First-principles data

[mTASK] Al3Co4Mo (#123): density of states within about 0.2 eV of the Fermi level = 0.353 states/eV per atom, spin polarisation near the Fermi level = 58.59 %, largest spin moment on one atom = 1.010 μB
[HLE16] MoO3 (P63), +1.2% biaxial strain in the (10-10) plane: mean electronic relative permittivity = 5.602, long-wavelength refractive index (mean over directions) = 2.367; vs experiment: unstrained MoO3 (Pnma): electronic permittivity = 5.31, refractive index = 2.3
[GGA-PBEsol] In2Ga2PAs3 (R3m), +2% biaxial strain in the (10-10) plane: lowest optical phonon at the zone centre (negative if imaginary) = 37.91 cm⁻¹
[GGA-PBEsol] TaCuRhZn (I-4m2): lowest optical phonon at the zone centre (negative if imaginary) = 135.5 cm⁻¹
[GGA-PBEsol] Ta2Si (ditantalum silicide) (#129) (remark: doubtful): Drude plasma energy (along c) = 3.935 eV, resistivity times mean free path, ρλ (along c) = 15.32 10⁻¹⁶ Ω m²
[MACE-MPA-0 (machine-learned potential)] Hg7Se6Te (R3m), on the lattice of Cd7Se6Te (remark: without LO-TO splitting): highest zone-center phonon frequency = 161 cm-1
[PET-OMAD-S (machine-learned potential)] tetragonal barium molybdate: volume = 16.5 Å³/atom; vs experiment: volume = 16.67 Å³/atom (298 K, diffraction)
[r2SCAN+SOC] SiW (#129), -1% strain applied along the [100] axis: theoretical band gap = 0.00 eV
[GGA-PBEsol] wurtzite SiGe (P63mc), at 2 GPa (remark: without LO-TO splitting): highest zone-center phonon frequency = 414 cm-1; vs experiment: Si0.5Ge0.5 (diamond-type random alloy, Fd-3m): highest zone-centre phonon = 490 cm⁻¹ (film, 300 K, Raman scattering)
[GGA-PBEsol] Pt2AsTe (P-6m2) (remark: without LO-TO splitting): highest zone-center phonon frequency = 172 cm-1
[HSE] CaMnSn (#129): net magnetic moment = 0.00 μB/atom
[PET-OMAD-S (machine-learned potential)] Mg5ZnO6 (P-6m2), +1% biaxial strain in the (11-20) plane: mean lattice thermal conductivity at 300 K = 21.31 W/(m K), lattice thermal conductivity across the c axis at 300 K = 20.24 W/(m K), lattice thermal conductivity along the c axis at 300 K = 23.45 W/(m K), mean lattice thermal conductivity at 300 K with a single isotope of each element = 22.13 W/(m K)
[r²SCAN] BrCl2Cs2I3Pb2 (#38): volume = 42.8 Å³/atom
[optPBE-vdW] GaBP2 (P-4m2), -1% uniaxial strain along [001]: volume = 16.0 Å³/atom
[SevenNet-0 (machine-learned potential)] SrAg2S2 (P-3m1) (remark: without LO-TO splitting): highest zone-center phonon frequency = 242 cm-1
[HSE] Cu2Al2SeSTe2 (C2): theoretical smallest direct gap = 1.804 eV